Calculated properties

When orthorhombic PbC2O4·2H2O (Pnma) is calculated with r2SCAN+rVV10, the theoretical Eg (direct) is 3.32 eV and the theoretical band gap including spin-orbit coupling is 3.23 eV.
We ran HSE06 on NaCaBiCl6 (P-31c) and found that its theoretical Eg (direct) is 5.14 eV, its theoretical band gap including spin-orbit coupling is 4.02 eV and its theoretical smallest same-k valence-to-conduction gap with SOC is 4.05 eV.
When AgHgVO4 (C2) is calculated with HSE06, the theoretical Eg (direct) is 3.23 eV, the theoretical band gap including spin-orbit coupling is 2.76 eV and the theoretical smallest same-k valence-to-conduction gap with SOC is 3.20 eV.
When tetragonal Ga4GeSb2Se (I-42m) is calculated with HSE06, the theoretical Eg (direct) is 0.72 eV, the theoretical band gap including spin-orbit coupling is 0.52 eV and the theoretical smallest same-k valence-to-conduction gap with SOC is 0.52 eV.
We ran r2SCAN+rVV10 on RbLiCeBr6 (P-31c) and found that its theoretical Eg (direct) is 1.52 eV.
We ran HSE06 on hexagonal lanthanum bromide (P6_3/m) and found that its theoretical Eg (direct) is 4.64 eV, its theoretical band gap including spin-orbit coupling is 4.44 eV and its theoretical smallest same-k valence-to-conduction gap with SOC is 4.44 eV. Experiment gives it an optical gap of 5.4 eV (10 K, synchrotron luminescence excitation spectra) and a band gap of 5.9 eV.
We ran HSE06 on triclinic C24H28N2O6 (P-1) and found that its theoretical Eg (direct) is 3.61 eV and its theoretical band gap including spin-orbit coupling is 3.56 eV.
We ran HSE06 on monoclinic Li2Mg3PuO6 (C2/m) and found that its theoretical Eg (direct) is 3.64 eV.
When Cs2TaCl6 (Fm-3m) is calculated with HSE06, the theoretical Eg (direct) is 1.51 eV.
We ran HSE06 on tetragonal CsMnSb (P4/nmm) and found that its theoretical Eg (direct) is 1.41 eV and its theoretical band gap including spin-orbit coupling is 1.31 eV.
We ran HSE06 on triclinic C17H10Br2O4S (P-1) and found that its theoretical Eg (direct) is 3.74 eV and its theoretical band gap including spin-orbit coupling is 3.74 eV.
We ran HSE06 on Tl2CrUCl8 (P-1) and found that its theoretical Eg (direct) is 2.52 eV.
We ran HSE06 on zinc-blende beryllium polonide and found that its theoretical Eg (direct) is 2.45 eV, its theoretical band gap including spin-orbit coupling is 1.40 eV and its theoretical smallest same-k valence-to-conduction gap with SOC is 1.63 eV.
We ran HSE06 on monoclinic Ca5MnP4 (Cm) and found that its theoretical Eg (direct) is 2.01 eV.
When tetragonal RbPbInCl4 (I4mm) is calculated with HSE06, the theoretical Eg (direct) is 3.38 eV, the theoretical band gap including spin-orbit coupling is 2.45 eV and the theoretical smallest same-k valence-to-conduction gap with SOC is 2.45 eV.
We ran r2SCAN+U on rhombohedral La2ZnMnO6 (R-3) and found that its theoretical Eg (direct) is 2.48 eV.
We ran HSE06 on cubic Cs2HgCoCl6 (Fm-3m) and found that its theoretical Eg (direct) is 1.90 eV and its theoretical band gap including spin-orbit coupling is 1.88 eV.
We ran HSE06 on monoclinic K2MnU2Te6 (C2/m) and found that its theoretical Eg (direct) is 1.55 eV.
When orthorhombic Cu2SnSiTe4 (Fmm2) is calculated with HSE06, the theoretical Eg (direct) is 0.81 eV, the theoretical band gap including spin-orbit coupling is 0.15 eV and the theoretical smallest same-k valence-to-conduction gap with SOC is 0.73 eV.
We ran r2SCAN+U on Rb2CoF5 (Pmmm) and found that its theoretical Eg (direct) is 2.43 eV.
When AgHgRhF6 (P-31c) is calculated with HSE06, the theoretical Eg (direct) is 2.54 eV, the theoretical band gap including spin-orbit coupling is 2.48 eV and the theoretical smallest same-k valence-to-conduction gap with SOC is 2.48 eV.
We ran HSE06 on trigonal NaCuGaF6 (P-31c) and found that its theoretical Eg (direct) is 4.49 eV.
When monoclinic Sr3P2F (C2/c) is calculated with r2SCAN+rVV10, the theoretical Eg (direct) is 1.75 eV.
When hexagonal LaF3 (lanthanum fluoride) (P6_3cm) is calculated with HSE06, the theoretical Eg (direct) is 9.78 eV, the theoretical band gap including spin-orbit coupling is 9.69 eV and the theoretical smallest same-k valence-to-conduction gap with SOC is 9.69 eV. Experimentally, LaF3 (P-3c1) has a band gap of 10.0 eV (approximate value) and a band gap of 9.7 eV.